Computed values

Task: estimate the PBE result for ordered Sn0.5Ge0.5O2 [I-4m2] (+2.4% strain applied along the [001] axis).
Answer: length of lattice vector a 3.889 angstrom, unit cell dimension c 10.05 angstrom, density 5.578 g/cm3, mean NN distance 1.953 angstrom, shortest Ge nearest-neighbour distance 1.905 angstrom and longest Ge–neighbour distance in the first coordination sphere 1.982 angstrom

Task: estimate the PBE result for W2MoGeSi5 [Cm].
Answer: length of lattice vector a 8.575 angstrom, lattice parameter b 3.244 angstrom, unit cell dimension c 9.743 angstrom, density 8.959 g/cm3, mean NN distance 2.616 angstrom and angle between the a and c axes of the conventional cell 112.3 °

Task: estimate the PBE result for Hf2SnGeO8 [Immm].
Answer: length of lattice vector a 6.313 angstrom, lattice parameter b 6.736 angstrom, unit cell dimension c 6.789 angstrom, density 7.780 g/cm3, mean NN distance 1.997 angstrom and shortest Sn nearest-neighbour distance 2.040 angstrom

Task: estimate the PBEsol result for RbInS2 [I-42d].
Answer: length of lattice vector a 7.362 angstrom, unit cell dimension c 8.753 angstrom, density 3.702 g/cm3, mean NN distance 2.664 angstrom, shortest In nearest-neighbour distance 2.466 angstrom and longest In–neighbour distance in the first coordination sphere 2.466 angstrom

Q: What does PBE give for Bi3AsO7 [P-1] (+1% biaxial strain parallel to (001))?
A: The length of lattice vector a is 6.513 angstrom, the lattice parameter b is 7.213 angstrom, the unit cell dimension c is 7.532 angstrom, the density is 8.207 g/cm3, the mean NN distance is 2.009 angstrom and the shortest As nearest-neighbour distance is 1.842 angstrom.

Task: estimate the PBE result for V3Fe3C [Fd-3m].
Answer: length of lattice vector a 10.76 angstrom
In the lab, V3Fe3C (Fd-3m) shows a = 10.877 Å (eta (filled Ti2Ni type)).

Task: estimate the PBEsol result for RuNiAl2 [Fm-3m].
Answer: length of lattice vector a 5.841 angstrom, density 7.125 g/cm3 and mean NN distance 2.529 angstrom

Task: estimate the PBE+D3(BJ) result for SnPtSe4 [C2/m] (-2.4% biaxial strain parallel to (100)).
Answer: length of lattice vector a 13.07 angstrom, lattice parameter b 3.719 angstrom, unit cell dimension c 6.420 angstrom, density 7.627 g/cm3, mean NN distance 2.549 angstrom and shortest Se nearest-neighbour distance 2.519 angstrom

Q: What does PBE+D3(BJ) give for ordered SnS1.75Se0.25 [Cm] (+2% strain applied along the [001] axis)?
A: The length of lattice vector a is 13.27 angstrom, the lattice parameter b is 3.675 angstrom, the unit cell dimension c is 13.03 angstrom, the density is 4.659 g/cm3, the mean NN distance is 2.595 angstrom and the shortest Se nearest-neighbour distance is 2.694 angstrom.

Q: What does LDA give for In3AlO6 [R3]?
A: The length of lattice vector a is 5.294 angstrom, the unit cell dimension c is 13.93 angstrom, the density is 6.889 g/cm3, the mean NN distance is 1.979 angstrom, the shortest In nearest-neighbour distance is 2.090 angstrom and the longest In–neighbour distance in the first coordination sphere is 2.255 angstrom.

Task: estimate the PBEsol result for Sr2Cu3O4Br2 [I4/mmm] (-0.5% strain applied along the [001] axis).
Answer: length of lattice vector a 5.451 angstrom, unit cell dimension c 13.29 angstrom, density 4.957 g/cm3, mean NN distance 2.272 angstrom, shortest Sr nearest-neighbour distance 2.600 angstrom and longest Sr–neighbour distance in the first coordination sphere 2.600 angstrom
When unstrained Sr2Cu3O4Br2 (I4/mmm) is measured, a = 5.489, c = 13.306 Å (diffraction).

Task: estimate the PBE result for PbHfO2S [P4/mmm] (P = 6 GPa).
Answer: length of lattice vector a 4.081 angstrom, unit cell dimension c 5.066 angstrom, density 8.849 g/cm3, mean NN distance 2.308 angstrom, shortest S nearest-neighbour distance 2.533 angstrom and longest S–neighbour distance in the first coordination sphere 2.886 angstrom

Task: estimate the PBE+U result for K3CuFeO4 [Cmcm].
Answer: length of lattice vector a 6.226 angstrom, lattice parameter b 9.257 angstrom and unit cell dimension c 10.99 angstrom

Task: estimate the PBEsol result for Hg2AsI [P3m1].
Answer: length of lattice vector a 4.173 angstrom, unit cell dimension c 7.698 angstrom, density 8.626 g/cm3 and mean NN distance 2.796 angstrom

Task: estimate the PBEsol result for ordered Cd0.5Zn0.5S0.75Se0.25 [P3m1] (+2.4% strain applied along the [1-100] axis).
Answer: length of lattice vector a 4.038 angstrom, unit cell dimension c 13.19 angstrom, density 4.814 g/cm3, mean NN distance 2.408 angstrom, shortest Zn nearest-neighbour distance 2.318 angstrom and longest Zn–neighbour distance in the first coordination sphere 2.436 angstrom

Task: estimate the PBEsol result for B2 CoAl [Pm-3m].
Answer: length of lattice vector a 2.820 angstrom, density 6.359 g/cm3 and mean NN distance 2.443 angstrom
Experiment gives it a = 2.863 Å (B2) and a density of 6.14 g/cm³ (B2, from lattice parameters).